Simulation summary

r²SCAN gives LiGaGe (space group P63mc) a mass per unit volume of 4.85 g cm⁻³, an energy above the convex hull of competing phases of 9 meV atom⁻¹, a cohesive energy E_c of 3.08 eV atom⁻¹ and a DOS at the Fermi level of 0.01 per eV per atom. Experiment gives LiGaGe (P63mc) a density of 4.84 g/cm³ (hexagonal, from lattice constants).
r²SCAN predicts that CuFeF6 (space group P21/m, no. 11) has a magnetic moment of 0.00 Bohr magnetons per atom.
HSE predicts that ordered K1.6Na0.4S (space group I4/m, no. 87) has a calculated minimum direct energy gap of 3.33 eV.
TASK gives LiAlSiO4 (space group Imma, no. 74) a calculated band gap of 8.03 eV.
r²SCAN gives Cs3LaF6 (space group C2/m, no. 12) a volume of 25.6 Å³/atom.
GGA-PBE gives K2BaSnSe4 (space group Fddd, no. 70) a calculated minimum direct energy gap of 1.02 eV.
r²SCAN predicts that MnZnSi2As4 (space group Pmc21) has a mass per unit volume of 4.52 g cm⁻³ and a cohesive energy E_c of 3.42 eV atom⁻¹.
HSE gives HgF2 (space group Pnma, no. 62) a calculated minimum direct energy gap of 2.64 eV.
r²SCAN gives KSrMn3As3 (space group P4/nmm, no. 129) a mass per unit volume of 4.69 g cm⁻³, an energy above the convex hull of competing phases of 15 meV atom⁻¹ and a cohesive energy E_c of 3.44 eV atom⁻¹.
GGA-PBE gives Ti3Ta5Ru8 (space group Pm-3m) a modulus of rigidity of 37.5 GPa and a Young's modulus of 107 GPa.
r²SCAN predicts that ZrMnAl2 (space group P4/mmm) has a volume of 16.6 Å³/atom.
r²SCAN+rVV10 gives K2Ag4Se3 (space group C2/m, no. 12) a B_0 of 36 GPa.
r²SCAN+D3 predicts that Br (space group R-3m, no. 166) has a mass per unit volume of 4.88 g cm⁻³, an energy above the convex hull of competing phases of 499 meV atom⁻¹ and a DOS at the Fermi level of 1.12 per eV per atom. In the lab, Br2 (orthorhombic, Cmce) shows a density of 4.05 g/cm³ (123 K).
r²SCAN gives SrAuF (space group P4/nmm) a modulus of rigidity of 10 GPa and a Young's modulus of 29 GPa.
r²SCAN+rVV10 gives LiReMn2H6 (space group Fm-3m) a mass per unit volume of 6.52 g cm⁻³, an energy above the convex hull of competing phases of 79 meV atom⁻¹ and a cohesive energy E_c of 3.15 eV atom⁻¹.
r²SCAN+U predicts that Li3Fe2V3O8 (space group P-1) has a mass per unit volume of 4.57 g cm⁻³ and an energy above the convex hull of competing phases of 34 meV atom⁻¹.
a learned potential, at 300 K with vibrations, on a structure that the potential relaxed and DFT didn't predicts that LaNbO4 (space group I41/amd, no. 141) has a V(300 K) from an ML potential including phonons of 16.38 Å³/atom. In the lab, LaNbO4 (C2/c) shows a volume of 13.85 Å³/atom (diffraction).
r²SCAN predicts that Nd2ZnGa (space group Amm2, no. 38) has a heat of formation of -0.47 eV atom⁻¹.
r²SCAN predicts that Fe3Ir3Ga2 (space group P4/nmm, no. 129) has a mass per unit volume of 13.88 g cm⁻³, an energy above the convex hull of competing phases of 14 meV atom⁻¹, a cohesive energy E_c of 5.45 eV atom⁻¹ and a DOS at the Fermi level of 0.30 per eV per atom.
r²SCAN gives Pr2Fe2O3S2 (space group I4/mmm, no. 139) a B_0 of 97 GPa.
r²SCAN+U fit to orders gives CsTiF4 (space group Pmna, no. 53) (transition: Néel) a Weiss temperature θ from a fit to spin-configuration energies of -73 K, a magnon bandwidth W from a fit to the energies of magnetic configurations of 37 meV and a spin-wave velocity v_sw from exchange constants fitted to different magnetic orders of 16.0 km/s.
GGA-PBE gives TaCuGa (space group Cmcm, no. 63) a heat of formation of -0.20 eV atom⁻¹.
r²SCAN gives ScPdB (space group F-43m) a heat of formation of -0.28 eV atom⁻¹.
r²SCAN predicts that Hf3B5C (space group P-62m) has a volume of 9.7 Å³/atom.
GGA-PBE gives SnSe (space group Cmcm, no. 63) a heat of formation of -0.43 eV atom⁻¹. In experiments on SnSe (Cmcm), the formation enthalpy is -94.5 kJ/mol (β, 298 K).
r²SCAN gives ZrZnAl2 (space group I4/mmm, no. 139) a mass per unit volume of 5.23 g cm⁻³, an energy above the convex hull of competing phases of -20 meV atom⁻¹, a cohesive energy E_c of 4.10 eV atom⁻¹ and a DOS at the Fermi level of 0.23 per eV per atom.
r²SCAN predicts that SrBiAs2 (space group C2/m, no. 12) has a magnetic moment of 0.00 Bohr magnetons per atom.
r²SCAN predicts that Li6NbPS8 (space group P-42m) has a magnetic moment of 0.00 Bohr magnetons per atom.
GGA-PBE gives LaMgIr2Si (space group P4/nmm, no. 129) a calculated band gap of 0.00 eV.
r²SCAN+rVV10 gives Sn2Mo3O8 (space group Cm) a volume of 14.6 Å³/atom.
r²SCAN+U predicts that Mn2Fe3F15 (space group C2, no. 5) has a largest altermagnetic band splitting of 0.32 eV and an average AM spin splitting of 0.122 eV.
GGA-PBEsol predicts that LaBiSb4 (space group P21/m, no. 11) (compare: mixture) has a volume calculated with the PBEsol functional of 30.33 Å³/atom and a formation energy calculated with the PBEsol functional of -0.426 eV atom⁻¹.